Computed values

With r²SCAN+rVV10, we obtain for VTe2 (vanadium ditelluride) in R-3m a calculated band gap of 0.00 eV.
Calculations on AuCeRbTe3 in Cmcm with DFT-HSE06 yield a calculated band gap of 0.92 eV.
With DFT-HSE06, we obtain for SrO (strontia) in P6_3/mmc a calculated band gap of 4.00 eV. Experiment gives SrO (rocksalt, Fm-3m) a band gap of 6.1 eV (powder, O K-edge XES and XAS).
Calculations on Pt2PdMgO6 in Cmmm with DFT-HSE06 yield a calculated band gap of 2.17 eV.
With DFT-HSE06, we obtain for LuNaCs2I6 in Fm-3m a calculated band gap of 4.41 eV.
Calculations on Ca2CoRh2Ir2B4 in Fmmm with DFT-r2SCAN yield a calculated band gap of 0.00 eV.
With r²SCAN+rVV10, we obtain for InKP in C2/m a calculated band gap of 0.94 eV.
Calculations on Cu5Mn2O18P4 in C2 with DFT-HSE06 yield a calculated band gap of 2.35 eV.